Computed values

[GGA-PBE] WO3 (Pm-3m), -3% uniaxial strain along [111]: lowest optical-branch frequency at the BZ center (negative for an imaginary mode) = -300.7 cm⁻¹
[MACE-MPA-0 (machine-learned potential)] PdAuAg6 (P4/mmm), -1.6% biaxial strain in the (001) plane: E_strain = 2.763 meV per atom, mean biaxial stress (tension positive) = -1.645 GPa
[GGA-PBEsol] AlScO3 (#221) (remark: doubtful: it includes the strain energy of another functional's geometry): relative energy E_rel (reference: R-3c structure) = 325.1 meV per atom
[vdW-DF-cx] HfPbLa2O6 (#148): orientationally averaged effective hole mass (harmonic average) = 0.938 m_e
[SevenNet-0+D3(BJ) (machine-learned potential)] YScAl2O6 (P21/c): Voigt–Reuss–Hill shear modulus = 67.49 GPa, modulus of elasticity (Hill average) = 175.2 GPa
[GGA-PBE] SiHfO4 (#125): cell volume per atom = 9.8 Å³ per atom [measured: SiHfO4 (I41/amd): volume 10.73 Å³/atom (diffraction)]
[GGA-PBEsol] TiZrCa2O6 (#123) (remark: doubtful): orientationally averaged effective hole mass (harmonic average) = 1.436 m_e
[GGA-PBEsol] GaIn2As3 (#119): lattice parameter a = 4.204 Å, c = 17.88 Å, crystal density = 5.507 g/cm^3, mean distance to the closest neighbouring atom = 2.555 Å
[MACE-MPA-0 (machine-learned potential)] NbZrC2 (#166): cell volume per atom = 12.2 Å³ per atom
[r²SCAN] SnSiSSe3, 2D sheet (remark: without LO-TO splitting): top zone-centre optical mode = 420 cm⁻¹
[r²SCAN] InAlNSb (Cm): calculated band-gap energy = 0.00 eV
[r2SCAN+SOC] InYF6 (#123), biaxial ε∥ = +1.5%, (110) plane: cell volume per atom = 19.5 Å³ per atom